With r2SCAN+U, we obtain for F6 Ge2 Mn1 in C2/c a density ρ of 2.80 g/cm3 and a decomposition energy (negative if stable) of 53 meV/atom.
Calculations on F2 Sn1 in P41212 with DFT (PBE) yield a theoretical minimum direct band gap of 3.89 eV.
With GW (G0W0@r2SCAN), we obtain for Li3 O4 V1 in P-43m (start: r²SCAN) a theoretical band gap E_g of 8.25 eV. Measurements on Li3 O4 V1 (Pmn21) find an optical gap of 3.87 eV (single crystal, UV-visible transmission edge).
Calculations on Be3Sc2S6 in P2/m with DD-r2SCANH yield a bandgap difference (lowest direct − fundamental, DD-r2SCANH) of 0.05 eV.
With DFT (r2SCAN), we obtain for Co3 F14 in P-3 a V/N of 13.7 Å^3/atom.
Calculations on Cl1 Cr1 I5 Rb3 in Pm with r2SCAN+rVV10 yield a formation enthalpy of -1.36 eV/atom.
With DFT (r2SCAN), we obtain for Al1 Mo1 Si1 in Fdd2 a formation enthalpy of -0.39 eV/atom.
Calculations on B1 Ba1 O4 Y1 in P-6m2 with DFT (r2SCAN) yield a formation enthalpy of -3.28 eV/atom.
With DFT (PBEsol), we obtain for AlB2-type TaB2 in P6/mmm (compare: elements) a band gap calculated with the PBEsol functional of 0.00 eV. When it is measured, the band gap is 0 eV (metallic, no gap).
Calculations on Eu1 Li2 Rh2 in I4/mmm with DFT (r2SCAN) yield a net magnetic moment μ of 1.16 μB/atom.
With hybrid DFT (HSE06), we obtain for BaP3 in C2/m a theoretical minimum direct band gap of 1.23 eV.
Calculations on Li1 O1 Tl1 in Pmmn with r2SCAN+rVV10 yield a net magnetic moment μ of 0.00 μB/atom.
Calculations on B2 Cr2 Ni1 in Immm (spin-unpolarized) with DFT (r2SCAN) yield a rigidity modulus of 189 GPa and a modulus of elasticity in tension of 471 GPa.
With derived from G0W0@HSE06, we obtain for H6 K2 Pd1 in Fm-3m (start: HSE06) a G₀W₀ quasiparticle gap opening relative to HSE06 of 1.87 eV.
Calculations on Br1 Cl2 Rb1 in Cccm with hybrid DFT (HSE06) yield a theoretical band gap E_g of 2.81 eV.
With r2SCAN+rVV10, we obtain for CsHg2 in Imma a formation enthalpy of -0.28 eV/atom.
Calculations on Cu1 Gd2 Zn1 in Fm-3m with DFT (PBE) yield a net magnetic moment μ of 0.00 μB/atom.
With r2SCAN+rVV10, we obtain for GdRh2Si2 in I4/mmm a net magnetic moment μ of 0.00 μB/atom.
With DFT (PBE), we obtain for B1 C1 Sc1 in P63/mmc a density ρ of 4.19 g/cm3, a cohesive energy per atom of 6.68 eV/atom and a density of states at the Fermi level of 0.12 per eV per atom.
With hybrid DFT (HSE06), we obtain for Cu1 Rh1 Se3 Te1 in P21 a theoretical band gap E_g of 0.00 eV.
Calculations on Li1 Sb1 Sc2 Te2 in P-3m1 with DFT (r2SCAN) yield a formation enthalpy of -1.29 eV/atom.
With DFT (r2SCAN), we obtain for LaRhZn2 in Pnma (no spin) a bulk modulus B_0 of 86 GPa.
With a learned potential, on a structure that the potential relaxed and DFT didn't, we obtain for Co2 La1 O4 in I-4 a volume of the MLFF-optimized structure without DFT optimization of 13.36 Å^3/atom, a MLFF formation energy E_form of the MLFF-optimised structure without DFT re-optimisation of -2.065 eV/atom and an energy relative to competing phases from a machine-learning potential, on a geometry optimized with the potential but not with DFT of 154 meV/atom.
Calculations on Ca1 Ga1 H1 Si1 in P3m1 with r2SCAN+rVV10 yield a V/N of 16.8 Å^3/atom. Experimentally, it has a volume of 17.26 Å³/atom (diffraction).
With DFT (PBE), we obtain for Ga1 Mn2 Pt4 Sc1 in Cmmm a net magnetic moment μ of 0.00 μB/atom.
Calculations on Ca1 Cd1 Li4 O4 in P-3m1 with r2SCAN+rVV10 yield a formation enthalpy of -2.10 eV/atom.
Calculations on Be2ZrN2 in P63/mmc with DFT (r2SCAN) yield a net magnetic moment μ of 0.00 μB/atom.
With DFT (r2SCAN), we obtain for K2IrBr6 in P4/mnc a formation enthalpy of -1.10 eV/atom.
Calculations on Al1 Cs2 F6 Na1 in Fm-3m with r2SCAN0 yield a formation enthalpy of -3.50 eV/atom.
With DFT (r2SCAN), we obtain for Gd1 H6 K2 Re1 in Fm-3m a density ρ of 5.47 g/cm3, a decomposition energy (negative if stable) of 311 meV/atom and a cohesive energy per atom of 2.84 eV/atom.
Calculations on Pb1 Sr2 in Fm-3m with hybrid DFT (HSE06) yield a theoretical minimum direct band gap of 0.88 eV.
With r2SCAN+U, we obtain for Ba1 O6 Pb1 V2 in I4mm a formation enthalpy of -2.46 eV/atom.